Simulation summary

rhombohedral Sc2SeTe2 (R-3m, no. 166), under biaxial strain of +1.6% in the (0001) plane
functional: sX-LDA
computed min. direct gap: 1.563 eV

triclinic TaNb3P8 (P1, no. 1), under biaxial strain of +3.6% in the (001) plane
functional: GAM
remark: doubtful: it relaxed to a cell whose proportions differ from the given one's by over 8%
atomic volume: 15 A^3/atom

CdBr2, sheet, +1% uniaxial strain in its plane, at right angles to a shortest lattice vector
functional: HSE
E_vac − E_VBM: 8.0 eV

orthorhombic V2SSe3 (Pmm2, no. 25)
functional: HSEsol
largest atomic spin magnetic moment: 1.310 μB

high-pressure clinoenstatite (MgSiO3) (C2/c, no. 15)
functional: mBEEF
50th-percentile optical transition energy: 13.94 eV

L21 MnFe2Si, under biaxial strain of +3% in the (001) plane, other dimensions fixed
functional: MS-B86bl
magnetization M: 0.8 μB/atom
observed: unstrained MnFe2Si (Fm-3m): saturation moment per atom = 0.575 μB (saturation magnetization)

tetragonal BaLaTi2N5 (P4/mmm, no. 123)
functional: WC
mean density of states in a window of roughly ±0.2 eV centred on EF: 0.609 states/eV per atom

monoclinic Mg6Cd2Zn4Te3Se9 (Pm, no. 6), fixed Mg6Cd2Zn4Te3S9 cell
functional: PBE0
strong-absorption edge at α = 10 × 10⁴ cm⁻¹: 4.099 eV
reflectance at 589 nm: 18.87 %
refractive index n (λ = 589 nm): 2.536
extinction coefficient k at 589 nm: 0.004
refractive index n (λ = 193 nm): 3.200
extinction coefficient k at 193 nm: 1.881

Rn (P63/mmc)
functional: r2SCAN+D3(BJ)
effective mass of electrons: 0.32 m0

tetragonal Ir3Al (I4/mcm, no. 140)
functional: MS-PBEl
mean density of states in a window of roughly ±0.2 eV centred on EF: 0.734 states/eV per atom

tetragonal La2Pd4Al3Si (P-4m2, no. 115), fixed La2Pd4Ga3Si cell
functional: SevenNet-0 (machine-learned potential)
Voigt–Reuss–Hill shear modulus: 15.05 GPa
E_VRH: 42.93 GPa
elastic stiffness constant C11: 120.5 GPa
elastic stiffness constant C12: 72.57 GPa
elastic stiffness constant C13: 91.64 GPa
elastic stiffness constant C33: 123.6 GPa

Co2PdAl4 (Imm2)
functional: r²SCAN
Debye temperature from elastic constants: 432.5 K